SOGGA gives rhombohedral HfPtS₂ (space group R3̄m) a density of states within about 0.2 eV of the Fermi energy of 0.624 states/eV per atom and an avg. Fermi velocity vF of 4.238 10⁵ m/s.

MACE-MPA-0 (machine-learned potential) predicts that trigonal BaMgAu₂Si₂ (space group P3̄m1) has an atomic volume of 21.9 Å³/atom.

WC gives trigonal YSc₂S₃ (space group P3̄m1) (remark: without LO-TO splitting) a highest-frequency Γ mode without LO–TO splitting of 320 1/cm.

rVV10 predicts that ZnN6 (space group P21/c) (+0.75% uniaxial strain along [010]) has a softest optical mode frequency at q = 0 (negative if unstable) of 30.41 1/cm.

PBEsol predicts that Cr3Si (space group Pm-3n) (-1.2% biaxial strain in the (001) plane) has a density of states within about 0.2 eV of the Fermi energy of 0.649 states/eV per atom, an E_strain of 6.007 meV per atom and an average in-plane stress (σxx + σyy)/2 (tensile > 0) of -7.424 GPa.

r2SCAN predicts that monoclinic W₃Si₅Ge (space group C2) has an atomic volume of 13.6 Å³/atom.

mTASK gives tetragonal Ru₃RhSn₈ (space group P422) (under biaxial strain of +2% in the (100) plane) a calculated band gap Eg of 0.00 eV.

optB88-vdW gives Na3CuAgAuC6 (space group Cm) a hole conductivity effective mass (directional harmonic mean) of 1.211 m0 and an energy relative to the composition-weighted average of Na₃Ag₂AuC₆ and Na₃Cu₂AuC₆ in their C2/m forms of 0.694 meV per atom.

r2SCAN+D4 predicts that rhombohedral AgLi₄NBr₂ (space group R3̄m) (cell parameters taken from NaLi₄NBr₂) (remark: doubtful) has an average ε∞ of 4.590 and a static refractive index n(0) averaged over directions of 2.143.

r2SCAN gives SrCuSi (space group I41md) an enthalpy of formation of -0.35 eV/atom.

MACE-MPA-0 (machine-learned potential) gives Ag2HgGeTe4 (space group I-42m) an enthalpy of formation of -0.14 eV/atom.

PET-OMat-S (machine-learned potential) predicts that trigonal MgInP (space group P3m1) has a Hill-averaged shear modulus GH of 15.57 GPa, an E_Hill of 41.06 GPa, a C11 of 73.75 GPa, a C12 of 27.46 GPa, a C13 of 19.37 GPa and a C33 of 61.67 GPa.

PBEsol gives CsIBr6 (space group R-3m) (on the lattice of CsICl6) (remark: doubtful) an average ε∞ of 11.84 and a static refractive index n(0) averaged over directions of 3.440.

GFN1-xTB (tight binding) gives tetragonal Ga₂Al₃As₅ (space group I4̄m2) a softest optical mode frequency at q = 0 (negative if unstable) of 49.18 1/cm.

HSE06 predicts that V3Re (space group Cmmm) has an atomic volume of 13.3 Å³/atom.

r2SCAN gives alpha-BaZrP₂O₈ a lattice parameter along the a axis of 8.563 Å, a b-axis length of 5.334 Å, a cell parameter along the c axis of 7.911 Å, a density ρ of 3.853 g cm⁻³, a mean distance to the closest neighbouring atom of 1.681 Å and a β (conventional cell) of 93.40 °. In experiments on it, a = 8.563, b = 5.308, c = 7.896 Å (298 K, powder X-ray diffraction, on the paper's own axes).

MACE-MPA-0 (machine-learned potential) predicts that SrRuP (space group P4/nmm) has a softest optical mode frequency at q = 0 (negative if unstable) of 82.33 1/cm.

PET-OMAD-S+D3(BJ) (machine-learned potential) gives hexagonal WMoS₄ (space group P6̄m2) a softest optical mode frequency at q = 0 (negative if unstable) of 36.82 1/cm.

LDA gives monoclinic AlB₅P₅As (space group Pm) (remark: doubtful: it includes the strain energy of another functional's geometry) an enthalpy of formation of -0.21 eV/atom.

AM05 predicts that tetragonal LiAgCl₂ (space group P4̄m2) has an atomic volume of 23.4 Å³/atom.

r2SCAN gives NiWSe4 (space group P2/c) (remark: without LO-TO splitting) a highest-frequency Γ mode without LO–TO splitting of 257 1/cm.

SevenNet-0 (machine-learned potential) gives cubic Cs₂AgRhF₆ (space group Fm3̄m) a B0 of 45 GPa.

PET-MAD-S 1.6+D3(BJ) (machine-learned potential) gives trigonal Cr₂S₃Se (space group P3m1) (pressurized to 8 GPa) a softest optical mode frequency at q = 0 (negative if unstable) of 64.98 1/cm.

LDA+U gives trigonal Cs₂CoS₂F (space group P3̄m1) an atomic volume of 20.2 Å³/atom.

r2SCAN predicts that LuSc2AlN4 (space group R3m) (remark: without LO-TO splitting) has a highest-frequency Γ mode without LO–TO splitting of 700 1/cm.

PET-OMAD-S (machine-learned potential) gives monoclinic Mg₂Ge₂P₃N (space group C2) a Hill-averaged shear modulus GH of 35.28 GPa, an E_Hill of 92.13 GPa, a maximum phonon frequency at Γ (simulation cell) of 593.8 1/cm, an energy relative to the composition-weighted average of MgGeP₂ and MgGeN₂ in their I4̄2d forms of 61.79 meV per atom, a Poisson's ratio (Hill) of 0.306 and a polycrystalline longitudinal sound velocity of 6.155 km/s.

PBEsol gives B2 YCu an atomic volume of 20.1 Å³/atom.

MVS predicts that rhombohedral Mg₂STe (space group R3m) has a calculated band gap Eg of 2.63 eV.

MACE-MPA-0 (machine-learned potential) predicts that tetragonal CuAg (space group I4₁/amd) (remark: without LO-TO splitting) has a highest-frequency Γ mode without LO–TO splitting of 182 1/cm.

PET-MAD-S 1.6 (machine-learned potential) gives trigonal Pb₂SiC₃ (space group P3m1) an enthalpy of formation of 1.18 eV/atom.

LDA gives orthorhombic Sc₃RuGaAl₂Ge₂ (space group Amm2) a density of states within about 0.2 eV of the Fermi energy of 0.290 states/eV per atom.

WC predicts that orthorhombic CuTi₂SbP₂ (space group Pmm2) (remark: doubtful: it includes the strain energy of another functional's geometry) has an energy relative to the composition-weighted average of CuTi₂Sb₃ and CuTi₂P₃ in their P4̄m2 forms of 79.19 meV per atom.